DFT results

## InCu2ScO4 in P-3m1, no. 164
r2SCAN results
elastic modulus C13: 108.1 GPa
elastic modulus C33: 373.6 GPa
elastic modulus C44: 19.94 GPa
Poisson's ratio νH in the Hill approximation: 0.361
vL (polycrystal): 6.082 km/s
polycrystalline shear wave velocity: 2.834 km/s

## BaSrOSe in P4/mmm, on the lattice of BaSrOS
MS2 results
remark: doubtful
hole eff. mass (directional harmonic avg.): 1.163 mₑ

## Al3Hf3C5 in P63/mmc, no. 194
PBEsol results
density of electronic states g(E) within roughly 0.4 eV on either side of the Fermi level: 0.084 states/eV per atom

## ordered InSe0.75S0.25 in P-6m2, no. 187
PBE+D3(BJ) results
V/N: 28.4 Å3/atom

## NbCu2KSe4 in Ama2, no. 40, -2.4% biaxial strain in the (001) plane
MACE-MPA-0 (machine-learned potential) results
V/N: 26.5 Å3/atom
observed: unstrained NbCu2KSe4 (Ama2): volume 25.42 Å³/atom (diffraction)

## YSc2N3 in P-3m1, no. 164
SevenNet-l3i5 (machine-learned potential) results
bulk modulus: 175 GPa

## TaRuSr2O6 in P4/mmm, no. 123, -0.8% biaxial strain in the (001) plane
PBEsol results
density of electronic states g(E) within roughly 0.2 eV on either side of the Fermi level: 0.292 states/eV per atom
degree of spin polarisation around EF: -17.29 %
largest atomic spin magnetic moment: 0.712 μ_B
strain energy: 2.589 meV atom⁻¹
average in-plane stress (tensile positive): -3.901 GPa

## germanium monoselenide (GeSe), 2D sheet, +1.5% biaxial strain in its plane
r²SCAN+rVV10 results
ionization potential: 4.89 eV

## L12 Pt3Sn in Pm-3m, at 7.5 GPa
r2SCAN results
density of electronic states g(E) within roughly 0.2 eV on either side of the Fermi level: 0.275 states/eV per atom
Fermi velocity averaged over the Fermi surface: 3.371 10⁵ m/s
melting temperature Tm: 1655 K
observed: Pt3Sn (Pm-3m) at ambient pressure: melting point 1406 °C (approximate, congruent, thermal analysis)

## marcasite-type copper diselenide, +0.8% biaxial strain in the (001) plane
PBEsol results
maximum distance from Se to its first-shell neighbors: 2.545 Å
εzz (z normal to the (001) plane): -0.910 %

## Co3Ag3Sn2 in Pmm2, -1% biaxial strain in the (100) plane
PBE results
unit-cell parameter a: 4.520 Å
lattice constant b: 5.701 Å
c-axis lattice parameter: 5.055 Å
volumetric mass density: 9.405 g/cm3
average nearest-neighbor distance ⟨dNN⟩: 2.655 Å
shortest Sn–neighbor distance in the first coordination shell: 2.669 Å

## Al2YLuO6 in Pmma, no. 51, Pmma order with 33% unlike pairs
PBE results
V/N: 10.2 Å3/atom